Compound; Space group; experiment; Functional; Remark; Highest zone-center phonon [cm⁻¹]
Cs2SeBr4; I4/mmm; -; r2SCAN+rVV10; without LO-TO splitting; 166
La3AsO3; C2/m, no. 12; -; r2SCAN meta-GGA; without LO-TO splitting; 487
BaSrMgTeO6; F-43m; -; r2SCAN meta-GGA; without LO-TO splitting; 753
Fe5B2P; I4/mcm; -; r2SCAN meta-GGA; without LO-TO splitting; 687
Al3BC3; P63cm; -; r2SCAN meta-GGA; without LO-TO splitting; 1675
half-Heusler YAuSn; F-43m; -; r2SCAN meta-GGA; without LO-TO splitting; 166
GaInO3; R-3, no. 148; -; r2SCAN meta-GGA; without LO-TO splitting; 660
matteuccite (NaHSO4·H2O); -; -; r2SCAN meta-GGA; without LO-TO splitting; 3610
BaS2H2; P-3m1, no. 164; -; r2SCAN+rVV10; "has imaginary modes; without LO-TO splitting"; 2673
NbO2; C2; -; r2SCAN meta-GGA; without LO-TO splitting; 819
Nb2Li8O9; P-1, no. 2; -; r2SCAN meta-GGA; without LO-TO splitting; 827
HgSbAs; R3m, no. 160; -; r2SCAN+rVV10; "has imaginary modes; without LO-TO splitting"; 232
Sr3MnTi2O9; P-3m1; -; r2SCAN+U; without LO-TO splitting; 830
Ag(C8H6ON4S)(PF6); Cm; -; r2SCAN+rVV10; "has imaginary modes; without LO-TO splitting"; 3244
Sr3Cr2Ge3O12; Ia-3d; -; r2SCAN+U; without LO-TO splitting; 796
ZnAgF3; R-3, no. 148; -; r2SCAN meta-GGA; without LO-TO splitting; 438
Sr2MnO4; I4/mmm; -; r2SCAN+U; without LO-TO splitting; 531
AsTe; P-3m1, no. 164; -; r2SCAN+rVV10; "has imaginary modes; without LO-TO splitting"; 229
C4H12Cl2FeO4; P21/c, no. 14; -; r2SCAN+rVV10; without LO-TO splitting; 3462
PtTe; R-3m, no. 166; PtTe (R-3m): highest zone-centre phonon 185.1 cm⁻¹ (film, Raman); r2SCAN+rVV10; without LO-TO splitting; 178
MoCs2S4; Pnma, no. 62; -; r2SCAN+rVV10; without LO-TO splitting; 509
rhodonite (MnSiO3); -; -; r2SCAN+U; without LO-TO splitting; 1130
K2Pd(SO4)2; P-1; -; r2SCAN meta-GGA; without LO-TO splitting; 1246
calcite-type FeBO3; R-3c; -; r2SCAN+U; without LO-TO splitting; 1227
Ca5P3O12F; P63/m, no. 176; -; r2SCAN meta-GGA; without LO-TO splitting; 1134
Bi3MnS6; P21/m; -; r2SCAN meta-GGA; "has imaginary modes; without LO-TO splitting"; 373
KBePO4; Pna21; -; r2SCAN meta-GGA; without LO-TO splitting; 1213
Cr3B7O13F; F-43c; -; r2SCAN+U; "has imaginary modes; without LO-TO splitting"; 1263
MgCa2Se3; Immm, no. 71; -; r2SCAN meta-GGA; without LO-TO splitting; 225
Suzuki-type VLi6Cl8; -; -; r2SCAN+U; without LO-TO splitting; 398
Ca3AsBr3; Pm-3m, no. 221; -; r2SCAN+rVV10; without LO-TO splitting; 204
TlCuSeO5H; P21/m, no. 11; -; r2SCAN meta-GGA; without LO-TO splitting; 3659